Calculated properties

compound  symmetry  system  theory  remark  result  observed
ordered InSe0.75S0.25  P3m1  -  PET-OMAD-S+D3(BJ) (machine-learned potential)  -  volume 26.6 Å³/atom  -
CoRh  R-3m  at 3 GPa  DFT-LDA  -  electronic DOS in a window of about ±0.2 eV centered on the Fermi energy 1.550 states/eV per atom; mean carrier speed at the Fermi energy 3.851 10⁵ m/s; spin polarization P close to the Fermi level 0.05 %; max. atomic spin moment m_s 1.143 Bohr magnetons  -
caesium chloride  F-43m  -  DFT (PBEsol)  -  volume 56.0 Å³/atom  CsCl (Pm-3m): volume = 35.04 Å³/atom (diffraction)
Al2Si2Sr  P-3m1  -1% uniaxial strain along [0001]  CHGNet 0.3.0 (machine-learned potential)  -  frequency of the lowest Γ-point optical mode (negative values denote imaginary frequencies) 79.07 cm^-1  -
ordered CuCl0.75Br0.25  P3m1  +1.2% uniaxial strain along [1-100]  GFN1-xTB (tight binding)  -  strain energy per atom 0.348 meV per atom; uniaxial stress (tension positive) 0.435 GPa  -
BN2Sb  P3m1  -  DFT (PBEsol)  without LO-TO splitting  ω_max(Γ) 901 cm^-1  -
titanium(IV) oxide(B)  C2/m  +3.6% uniaxial strain along [010], other dimensions held  DFT-LDA  -  hole effective mass m_h* harmonically averaged over directions 3.495 m0; strain energy per atom 15.48 meV per atom; uniaxial stress (tension positive) 11.46 GPa  unstrained TiO2 (anatase, I41/amd): hole mass = 0.8 m_e
HfNZr  Cmmm  +2% uniaxial strain along [010]  r2SCAN meta-GGA  without LO-TO splitting  ω_max(Γ) 549 cm^-1  -